AlAs2B4N3 [Cm, monoclinic] by GFN1-xTB (tight binding) (remark: doubtful: it relaxed to a cell whose proportions differ from the given one's by over 8%) => harmonic average of the effective mass of holes over crystal directions 0.732 mₑ
In3GaN4 [P3m1] by MACE-MPA-0 (machine-learned potential) => relative energy E_rel (reference: Pm structure) 16.90 meV per atom
cubic NiO, -1.5% biaxial strain in the (001) plane by rev-vdW-DF2 (remark: not the ground state) => V/N 8.8 A^3/atom; vs experiment: unstrained NiO (Fm-3m): volume 9.11 Å³/atom (diffraction)
Al2AsSb [P-4m2] by PET-OMat-S (machine-learned potential) => elastic stiffness constant C44 41.81 GPa, ν_VRH 0.260, estimated Vickers hardness (empirical correlation) 4.940 GPa, isotropic aggregate VP 5.096 km s⁻¹, vt (polycrystal) 2.901 km s⁻¹, Debye temperature derived from elastic moduli 320.9 K
D022 Al3Ti [I4/mmm, tetragonal] by DFT (PBEsol) => V/N 15.6 A^3/atom
Cd2MgO3 [P3m1, trigonal] by CHGNet 0.3.0 (machine-learned potential) => elastic stiffness constant C44 9.95 GPa, ν_VRH 0.426, isotropic aggregate VP 4.473 km s⁻¹, vt (polycrystal) 1.610 km s⁻¹, Debye temperature derived from elastic moduli 218.3 K
hcp Ir, at 15 GPa by DFT-LDA (remark: without LO-TO splitting) => highest-frequency Γ mode without LO–TO splitting 231 cm⁻¹
B2Na2O7V2 [P-31c, trigonal] by PBE+U => net spin moment 0.00 μ_B/atom
MoNb2Si8W [Cmm2, orthorhombic] by DFT-LDA => V/N 13.7 A^3/atom
CN3Nb3Ta [Pmm2, orthorhombic], on the lattice of Nb3VCN3 by DFT (r2SCAN) => average nearest-neighbor distance 2.166 Å, mean bond length between the Ta site and its 6 nearest neighbours 2.175 Å
NaO [Immm], -3.6% biaxial strain in the (010) plane by DFT (PBE) => effective mass of electrons 0.76 mₑ
Cd3In2Pt3 [Pmm2, orthorhombic] by MACE-MPA-0 (machine-learned potential) => V/N 18.9 A^3/atom